We ran GFN1-xTB (tight binding) on beta-AgI (under 1 GPa pressure) and found that its calculated smallest direct gap is 2.666 eV. When AgI (P63mc) at ambient pressure is measured, the band gap is 2.8 eV. When MoP [P6̄m2] (under 6 GPa pressure) is calculated with GGA-PBEsol, the lowest optical phonon at the zone centre (negative if imaginary) is 425.0 cm⁻¹, the resistivity from phonons at 300 K (in the basal plane) is 10.56 μΩ cm, the resistivity from phonons at 300 K (along c) is 7.651 μΩ cm, the electron-phonon coupling constant λ is 0.261 and the electrons' mean free path at 300 K is 12.06 nm.